DFT results

compound, space group, case, experimental value, functional, remark, result
SnSi2Ge3, I-4m2, +1.2% shear strain between [100] and [001], -, DFT-PBE, -, ΔE vs. the undeformed cell 0.586 meV atom⁻¹; shearing stress (τ) 0.640 GPa
MoNbTi₂N₄, #156, -0.5% uniaxial deformation along [11̄00], -, SevenNet-l3i5 (machine-learned potential), -, cell volume per atom 10.5 Å³/atom
LuScTa2O8, P2, -, -, DFT-r2SCAN, doubtful, directionally averaged hole effective mass (harmonic mean) 3.175 m₀
BaTi2SnO6, P4/mmm, -, -, MACE-MPA-0+D3(BJ) (machine-learned potential), -, G_VRH 85.48 GPa; Hill Young's modulus EH 222.3 GPa; elastic constant C11 324.0 GPa; elastic constant C12 108.5 GPa; elastic constant C13 123.1 GPa; elastic constant C33 311.9 GPa
Sn₂Hg₂Ca₃Sr, #115, -, -, DFT-PBE, -, unit-cell edge length a 5.535 Å; cell parameter along the c axis 7.733 Å; density 5.932 g/cm³; average nearest-neighbour interatomic distance 3.351 Å; minimum first-shell distance around Sn 3.332 Å; maximum distance from Sn to its first-shell neighbors 4.032 Å
Y3Sc2AlN6, P3m1, -, -, PET-OMat-S (machine-learned potential), -, cell volume per atom 12.6 Å³/atom
SnNiCuIn, #31, -, -, DFT-PBE, -, N(E) within ~0.2 eV of EF 0.391 states/eV per atom
Ir₃Ti₃GeSi₂, #189, in the Ti₃Co₃GeSi₂ lattice, -, RPBE, -, N(E) within ~0.2 eV of EF 0.536 states/eV per atom
wurtzite indium phosphide, -, +1.5% uniaxial deformation along [0001], "InP (P63mc): band gap 1.42 eV (nanostructure, 300 K, photoluminescence)", revPBE, -, calculated energy gap 0.35 eV
Al₅InSb₆, #157, -, -, DFT-PBE, -, directionally averaged hole effective mass (harmonic mean) 0.160 m₀
GaInAs₂, #39, -1% uniaxial deformation along [001], -, DFT-r2SCAN, -, cell volume per atom 25.4 Å³/atom
PbSnGe₂, #25, "biaxial ε∥ = -1.6%, (100) plane", -, PET-OMAD-S (machine-learned potential), -, lowest zone-center optical phonon frequency (negative if imaginary) 32.01 cm-1
Pd₂Te₂SeS, #156, "P3m1 chemical order, 12% hetero-pairs", -, PBE+D3(BJ), -, "N(E) within ~0.4 eV of EF 0.456 states/eV per atom; E_rel (reference: P3m1 ordering, 50% unlike pairs) 22.11 meV atom⁻¹"
Ir₃LaGeSi, #191, -, -, DFT-PBE, -, cell volume per atom 17.6 Å³/atom
tellurium-I, -, -, "highest zone-centre phonon 140 cm⁻¹ (trigonal, 300 K, Raman scattering)", PBE+D3(BJ), without LO-TO splitting, top zone-centre optical mode 126 cm-1
Ge₂Sb₂Se₅, #8, "biaxial ε∥ = -0.8%, (010) plane", -, optB88-vdW, -, ΔE vs. the undeformed cell 0.852 meV atom⁻¹; mean in-plane stress σ∥ (positive = tensile) -0.637 GPa
Ba2BiTaO6, R-3, -, -, DFT-r2SCAN, doubtful: it includes the strain energy of another functional's geometry, formation energy from the elements -2.78 eV atom⁻¹
ZrTi3O8, C222, "+2.4% biaxial strain in the (010) plane, other dimensions held", -, GFN1-xTB (tight binding), doubtful, directionally averaged hole effective mass (harmonic mean) 3.478 m₀
AlCu₂Ag, #216, under 1.5 GPa pressure, -, DFT-PBE, -, unit-cell edge length a 6.059 Å; density 7.823 g/cm³; average nearest-neighbour interatomic distance 2.624 Å; minimum first-shell distance around Al 2.624 Å; maximum distance from Al to its first-shell neighbors 2.624 Å; ΔV/V0 -1.313 %
Ga₂Zn₂Au, #37, "biaxial ε∥ = -1%, (010) plane", -, DFT-PBE, -, unit-cell edge length a 5.101 Å; unit-cell edge length b 12.22 Å; cell parameter along the c axis 5.766 Å; density 8.635 g/cm³; average nearest-neighbour interatomic distance 2.649 Å; minimum first-shell distance around Zn 2.629 Å
SnMgO₂, #74, -, -, PBE+D3(BJ), -, conduction-band effective mass 0.30 m₀
WPbO₅, #7, in the SnWO₅ lattice, -, DFT-PBE, -, average nearest-neighbour interatomic distance 1.918 Å; average distance from the Pb site to its 5 nearest neighbors 2.138 Å
Lu4Sb3P, Pm-3m, -, -, DFT-PBEsol, -, unit-cell edge length a 5.873 Å; density 8.985 g/cm³; average nearest-neighbour interatomic distance 2.937 Å
Nb₂CN, #123, "biaxial ε∥ = +0.5%, (001) plane", -, DFT (LDA), -, N(E) within ~0.2 eV of EF 0.447 states/eV per atom; mean carrier speed at the Fermi energy 7.809 10⁵ m/s
Ta3NbO10, Pmm2, +4.5% uniaxial strain along [001], -, DFT-r2SCAN, -, conduction-band effective mass 0.63 m₀
Zn₂MgO₃, #36, -, -, DFT-PBE, -, formation energy from the elements -1.98 eV atom⁻¹
delafossite RhCuO₂, -, "biaxial ε∥ = -1.5%, (0001) plane", unstrained RhCuO2 (R-3m): volume 11.71 Å³/atom (diffraction), DFT-PBEsol, -, cell volume per atom 11.3 Å³/atom
CdCsI₂Br, #5, -, -, PBE+SOC, -, formation energy from the elements -1.28 eV atom⁻¹
Zn₄MgO₅, #156, -, -, DFT-PBE, -, conduction-band effective mass 0.20 m₀
TiIn, P4/mmm, -, -, PW91, without LO-TO splitting, top zone-centre optical mode 227 cm-1
Si₅Ge₃, #215, "uniaxial [110] strain of -2.25%, laterally clamped", -, DFT-PBEsol, -, ΔE vs. the undeformed cell 5.880 meV atom⁻¹; applied uniaxial stress (σ > 0 for tension) -4.013 GPa
NaSbOSe, R3m, -, -, WC, -, calculated minimum vertical band gap 1.783 eV